Simulation summary

Measurements on Ba2YInTe5 (Cmc21) find a = 4.514, b = 20.087, c = 14.093 Å (153 K, diffraction, on the paper's own axes). At the rVV10 level, Ba2YInTe5 (barium yttrium indium telluride) in Cmc21, orthorhombic shows an a of 4.597 Å, a cell length b of 20.428 Å and a lattice parameter c of 14.324 Å.

When RbCl (Fm-3m) is measured, the longitudinal speed of sound is 3.07 km/s (298 K), the transverse speed of sound is 1.65 km/s (298 K) and the Debye temperature is 165 K (calorimetric, limit T to 0 K). At the PBE level, rock-salt RbCl shows a longitudinal sound speed cl of 3.02 km/s, a transverse sound speed cT of 1.69 km/s and a Debye temperature of 164 K.

Experiment gives AlTi4N3 (P63/mmc) a highest zone-centre phonon of 592 cm⁻¹ (300 K, Raman scattering). At the BEEF-vdW level, AlTi4N3 in P63/mmc (remark: without LO-TO splitting) shows a maximum zone-center phonon frequency (no LO-TO splitting) of 591 1/cm.

At the PBE level, pyrochlore Yb2Ti2O7 shows an isotropic shear modulus of 92.5 GPa, an isotropic modulus of elasticity E of 235 GPa, a Poisson's ratio of a randomly oriented polycrystal of 0.273, an elastic stiffness coefficient c11 of 310 GPa, an elastic stiffness coefficient c12 of 104 GPa and an elastic stiffness coefficient c13 of 104 GPa.

In the lab, Na2S2 (P63/mmc) shows a = 4.494, c = 10.228 Å (X-ray rotation and powder photographs). At the r2SCAN+D3 level, β-Na2S2 in P63/mmc, hexagonal shows an a of 4.415 Å and a lattice parameter c of 10.077 Å.

According to r2SCAN+rVV10, rhombohedral perovskite LaAlO3 has an energy required to separate the solid into free neutral atoms of 7.00 eV atom⁻¹.

According to rVV10, pyrite-type RhSe2 has a magnetic moment per atom of 0.00 μB per atom.

At the PBE+U level, Cs2W3O9(TeO3) in P63, hexagonal (remark: of the electrons alone, at long wavelengths) shows a real part of the refractive index of 2.04 and a refractive index anisotropy (Δn) of 0.177.

Experiment gives TeO2 (P41212) a smallest direct gap of 3.79 eV (alpha-TeO2 (paratellurite), powder, diffuse reflectance spectroscopy). At the r2SCAN+rVV10, corrected for spin-orbit coupling level, α-TeO2 in P41212 shows a calculated direct band gap of 3.42 eV.

In experiments on FeBr2 (P-3m1), the ordered moment is 4.2 μB (for Fe, 4.2 K). According to PBE0, FeBr2 (iron bromide) in P-3m1, trigonal has a Fe spin moment of 3.65 μB.

Measurements on LaP (Fm-3m) find a formation enthalpy of -72.2 kcal/mol (NaCl type). At the r2SCAN level, rock-salt LaP shows an E_form of -1.82 eV atom⁻¹.

Experimentally, AlCl3 (C2/m) has a cohesive energy of 1395.6 kJ/mol (298 K, standard enthalpy of atomisation). At the r2SCAN level, AlCl3 (aluminum chloride) in C2/m, monoclinic shows an energy required to separate the solid into free neutral atoms of 3.65 eV atom⁻¹.